Ti2LaNaO6 [P4/mmm, tetragonal]
functional: MACE-MPA-0 (machine-learned potential)
volume per atom: 12 Å³/atom

In3P2As [C222, orthorhombic]
functional: GGA-PBE
a-axis length: 6.034 Å
lattice constant b: 18.09 Å
unit-cell parameter c: 6.037 Å
ρ: 4.852 g/cm3
mean nearest-neighbour distance: 2.600 Å
shortest In nearest-neighbour distance: 2.587 Å

β-Mg2P2O7 [C2/m, monoclinic], +0.8% biaxial strain in the (001) plane
functional: MACE-MPA-0 (machine-learned potential)
volume per atom: 11 Å³/atom
lab value: unstrained Mg2P2O7 (C2/m): volume = 10.69 Å³/atom (diffraction)

SnSiO4 [I4_1md, tetragonal]
functional: MACE-MPA-0+D3(BJ) (machine-learned potential)
Hill shear modulus: 89.94 GPa
Hill-averaged Young's modulus: 237.3 GPa
elastic stiffness c11: 419.8 GPa
elastic stiffness c12: 10.21 GPa
elastic stiffness c13: 161.9 GPa
elastic stiffness c33: 558.4 GPa

chalcostibite-type CuSbSe2, -1.5% biaxial strain in the (001) plane
functional: GGA-PBE
energy difference ΔE with respect to the unstrained lattice: 2.615 meV/atom
average in-plane stress (tensile positive): -1.075 GPa

rock-salt ErSb [Fm-3m], +1% biaxial strain in the (111) plane
functional: DFT-LDA
net magnetization: 1.3 μ_B/atom

Fe2AsSb [Amm2, orthorhombic], +1% biaxial strain in the (001) plane
functional: GGA-PBEsol
a-axis length: 5.024 Å
lattice constant b: 11.46 Å
unit-cell parameter c: 6.305 Å
ρ: 8.467 g/cm3
mean nearest-neighbour distance: 2.418 Å
shortest As nearest-neighbour distance: 2.343 Å

MnBiTe3 [C2/m], +3% shear strain between [001] and [010]
functional: rev-vdW-DF2
remark: doubtful
mean density of states in a window of roughly ±0.2 eV centred on EF: 0.270 states/eV per atom

AlIn4P2Sb3 [Imm2, orthorhombic]
functional: SCAN
remark: doubtful: it includes the strain energy of another functional's geometry
E_form: -0.2 eV atom⁻¹

VW3O8 [C2/m, monoclinic], on the lattice of Ti3VO8
functional: GGA-PBEsol
mean density of states in a window of roughly ±0.4 eV centred on EF: 0.632 states/eV per atom

SbO2F [P4_2/mmc, tetragonal]
functional: GGA-PBEsol
E_form: -1.4 eV atom⁻¹

wurtzite MgTe, +2.4% biaxial strain in the (0001) plane
functional: GGA-PBEsol
remark: without LO-TO splitting
ω_max(Γ): 248 cm^-1